Simulation summary

Task: estimate the DFT (r2SCAN) result for MgLaScCd in F-43m (+1% uniaxial strain along [100]).
Answer: theoretical density 4.958 g/cc, nearest-neighbor distance averaged over all atoms 3.257 Å, shortest Cd–neighbor distance in the first coordination shell 3.254 Å, longest center-to-vertex distance in the Cd coordination polyhedron 3.281 Å and average lateral strain -0.293 %

Task: estimate the DFT (r2SCAN) result for Ti2NbAlC2 in P6_3mc.
Answer: theoretical density 5.147 g/cc, nearest-neighbor distance averaged over all atoms 2.253 Å, unit cell dimension a 3.090 Å, c 18.70 Å and mean distance d_avg of the 3 nearest atoms from the Nb site 2.150 Å

Q: What does DFT (PBEsol) give for FeGa2Si in P6_3/mmc?
A: The theoretical density is 6.905 g/cc, the nearest-neighbor distance averaged over all atoms is 2.431 Å, the unit cell dimension a is 3.980 Å, the c is 7.830 Å and the mean distance d_avg of the 11 nearest atoms from the Ga site is 2.642 Å.

Q: What does DFT (r2SCAN) give for In2AlP2Sb in Cm?
A: The theoretical density is 4.590 g/cc, the nearest-neighbor distance averaged over all atoms is 2.494 Å, the unit cell dimension a is 13.99 Å, the unit cell dimension b is 4.203 Å, the c is 5.966 Å and the β angle of the conventional unit cell is 114.7 deg.

Experimentally, Ba2LuTaO6 (Fm-3m) has a = 8.376 Å (diffraction).
Q: What does hybrid DFT (HSE06) give for Ba2LuTaO6 (barium lutetium tantalate) in Fm-3m?
A: The theoretical density is 8.188 g/cc, the nearest-neighbor distance averaged over all atoms is 2.206 Å, the unit cell dimension a is 8.384 Å and the mean distance d_avg of the 6 nearest atoms from the Lu site is 2.202 Å.

Q: What does r2SCAN+rVV10 give for As2STeSe in P2/m?
A: The theoretical density is 5.388 g/cc, the nearest-neighbor distance averaged over all atoms is 2.641 Å, the unit cell dimension a is 6.585 Å, the unit cell dimension b is 3.813 Å, the c is 9.728 Å and the β angle of the conventional unit cell is 101.4 deg.

Task: estimate the r2SCAN+D3(BJ) result for ZrNb2TaS8 in P3m1.
Answer: theoretical density 4.867 g/cc, nearest-neighbor distance averaged over all atoms 2.496 Å, unit cell dimension a 3.384 Å, c 24.57 Å and mean distance d_avg of the 6 nearest atoms from the Ta site 2.483 Å

Q: What does DFT (r2SCAN) give for ZnIn2SnAs4 in I-42m?
A: The theoretical density is 5.510 g/cc, the nearest-neighbor distance averaged over all atoms is 2.538 Å, the unit cell dimension a is 5.984 Å, the c is 12.01 Å and the mean distance d_avg of the 4 nearest atoms from the As site is 2.596 Å.